DFT results

Q: What does DFT-r2SCAN give for Tm3YO6 (space group Pm)?
A: The mean free path above which phonons carry half of the heat at room temperature (Boltzmann transport, r²SCAN) is 52.1 nm, the Tr(κL)/3 of the isotopically pure material at room temperature (BTE, r2SCAN functional) is 4.33 W/mK and the Γ_4ph/Γ_total of heat-carrying phonons at room temperature (r2SCAN, BTE) is 10.0 %.

Q: What does r2SCANh give for ZnPCl (space group P63/mmc)?
A: The theoretical smallest direct gap is 0.87 eV, the crystal density is 3.43 g/cm3 and the ΔE vs. competing phases is 127 meV per atom.

Task: estimate the r2SCANh result for LiGaAs4 (space group P41).
Answer: electronic contribution to the dielectric constant 9.11, minimum optical phonon frequency at q = 0 33 cm^-1 and highest Γ-point phonon frequency including LO–TO splitting 461 cm^-1

Task: estimate the HSE06+D3 result for AgGaSi2P4 (space group I-42m).
Answer: theoretical bandgap 1.06 eV

Q: What does DFT-r2SCAN give for KCuGeS3 (space group C2/c) (temperature: 300)?
A: The lattice thermal conductivity along the most conductive direction at room temperature (BTE, r2SCAN) is 1.65 W/mK, the Tr(κL)/3 of the isotopically pure material at room temperature (BTE, r2SCAN functional) is 1.26 W/mK, the Γ_4ph/Γ_total of heat-carrying phonons at room temperature (r2SCAN, BTE) is 17.8 %, the mean free path above which phonons carry half of the heat at room temperature (Boltzmann transport, r²SCAN) is 22.9 nm, the lattice thermal conductivity along the a axis at room temperature from the Boltzmann transport equation with r2SCAN is 1.65 W/mK and the lattice thermal conductivity along the b axis at room temperature (BTE, r2SCAN) is 1.61 W/mK.

Q: What does DFT-r2SCAN give for Cu14ZnSi4 (space group I-42d)?
A: The compression modulus is 159 GPa.

Task: estimate the DFT-r2SCAN result for YMoN2(1 0 3) (space group Pnma).
Answer: surface energy per unit area 1.79 J/m^2

Q: What does HSE06, of the electrons alone, at long wavelengths give for Mg3Al2N4 (space group P-3m1)?
A: The birefringence is 0.054 and the refractive index is 2.141.

Task: estimate the DFT-HSE06 result for ZnMn2WN4 (space group I-42m) (temperature: 300) (remark: without scattering by spins).
Answer: κph at room temperature along the most thermally conductive direction, from the BTE at the HSE06 level 32.46 W/mK, Tr(κL)/3 of the isotope-pure crystal at room temperature from the phonon Boltzmann equation with HSE06 31.66 W/mK, a-axis lattice thermal conductivity at room temperature (BTE, HSE06) 32.46 W/mK, κ_lat along the b axis at room temperature from the phonon Boltzmann equation in HSE06 32.46 W/mK and phonon thermal conductivity along c at room temperature from Boltzmann transport calculations with the HSE06 hybrid functional 26.42 W/mK

Q: What does DFT-r2SCAN give for Zr8N7 (space group C2/m)?
A: The magnetization M is 0.00 μB per atom.

Q: What does DFT-r2SCAN give for half-Heusler ZrNiSn?
A: The mean atomic volume is 19.1 Å³/atom.
In the lab, it shows a volume of 19.04 Å³/atom (diffraction).

Q: What does DFT-r2SCAN give for RbCuTe2Se2 (space group P212121)?
A: The E_form is -0.46 eV/atom.

Q: What does DFT-PBEsol give for Al7Ta3N12 (space group P31m)?
A: The crystal density is 6.16 g/cm3 and the ΔE vs. competing phases is 178 meV per atom.

Q: What does DFT-r2SCAN give for Os8Al4Ge3Si6 (space group C2/c)?
A: The mean atomic volume is 14.3 Å³/atom.

Q: What does strained cells' levels (r2SCAN, without spin-orbit coupling) give for Be3P2 (space group I-42d) (temperature: 300, bands: hse06, carriers: electrons, doping: 19)?
A: The deformation potential Ξ of the conduction band is 3.5 eV.

Q: What does DFT-HSE06 give for Sr2LaAl2NbO9 (space group P-3m1)?
A: The theoretical smallest direct gap is 4.69 eV, the crystal density is 5.86 g/cm3 and the ΔE vs. competing phases is 23 meV per atom.